Q: What does r2SCAN+rVV10 give for RaBa11Te4O24 (I41/a)?
A: The volume per atom is 16.4 Å³ per atom.

When Nd3S4 (I-43d) is measured, the volume is 22.13 Å³/atom (diffraction).
Q: What does r2SCAN+rVV10 give for Nd3S4 (I-43d, No. 220)?
A: The volume per atom is 22.4 Å³ per atom.